Calculated properties

Formula	Space group	Case	Functional	Remark	Result	measured
In2TeS	P4/mmm, No. 123	-	PBE	-	density of states within about 0.2 eV of the Fermi energy 0.485 states/eV per atom	-
NbMnB2	Amm2, No. 38	in the ferromagnetic phase	PBE	-	density of states within about 0.4 eV of the Fermi energy 0.513 states/eV per atom; spin polarisation of the electronic states near the Fermi level 29.73 %; largest atomic spin magnetic moment 1.937 Bohr magnetons	-
TaTi3Si3Ge	Pm, No. 6	+1.2% [100]/[010] shear strain	PBEsol	-	density of states within about 0.2 eV of the Fermi energy 0.597 states/eV per atom; strain energy E_s 0.461 meV atom⁻¹; shear stress τ 0.822 GPa	-
hcp Ag	-	relaxed from hcp	GFN1-xTB (tight binding)	-	cell volume per atom 18.9 Å3/atom	volume = 17.81 Å³/atom (diffraction)
beta-Ge3N4	-	biaxial ε_∥ = -3.6%, (0001) plane	r2SCAN	without LO-TO splitting	top zone-centre optical mode 977 cm^-1	unstrained Ge3N4 (Fd-3m): highest zone-centre phonon = 856 cm⁻¹ (powder, Raman spectroscopy)
GeSe	-	sheet, +1% biaxial strain in its plane	PBEsol	-	conduction band minimum below the vacuum level 3.49 eV	-
NaNiVO4	Cmcm, No. 63	-	PET-OMat-S (machine-learned potential)	-	G_H 40.10 GPa; Young's modulus (Voigt–Reuss–Hill average) 104.8 GPa; Hill-averaged Poisson ratio 0.307; polycrystalline P-wave velocity 6.127 km s⁻¹; shear sound speed (polycrystalline) 3.231 km s⁻¹; Debye temperature derived from elastic moduli 467.9 K	-
GaAlNP	P3m1	+2% biaxial strain in the (0001) plane, other dimensions held	PET-OMAD-S+D3(BJ) (machine-learned potential)	without LO-TO splitting	top zone-centre optical mode 530 cm^-1	-
Ta2Se8I	I422	+1.6% biaxial strain in the (001) plane	PBE	-	strain energy E_s 0.823 meV atom⁻¹; average in-plane normal stress (+ tensile, − compressive) 0.494 GPa	-
CoPdPt	P3m1, No. 156	-	PBE	-	crystal density 14.05 g/cm³; mean nearest-neighbour distance 2.621 Å; lattice parameter a 2.730 Å; unit-cell edge length c 6.600 Å; Pt-site bond length averaged over the 12 nearest neighbours 2.741 Å	-
Hf2Ti5N7	C2/m, No. 12	C2/m ordered phase, 48% dissimilar pairs	PET-OMat-S (machine-learned potential)	-	formation energy per atom -1.78 eV atom⁻¹	-
ScGa2N3	P3m1, No. 156	-	PET-OMAD-S (machine-learned potential)	without LO-TO splitting	top zone-centre optical mode 682 cm^-1	-
tetragonal PbTiO3	P4mm	-	LDA	-	cell volume per atom 12.0 Å3/atom	volume = 12.67 Å³/atom (158 K, diffraction)
Si2GeO6	C2	+1.5% uniaxial strain along [100], other dimensions held	PBE	-	mean nearest-neighbour distance 1.645 Å	-
antiperovskite Co3GaN	-	-	WC	-	magnetic moment 0.49 Bohr magnetons per atom	-
CsO	Immm, No. 71	-	r2SCAN	-	calculated lowest direct bandgap 2.203 eV	-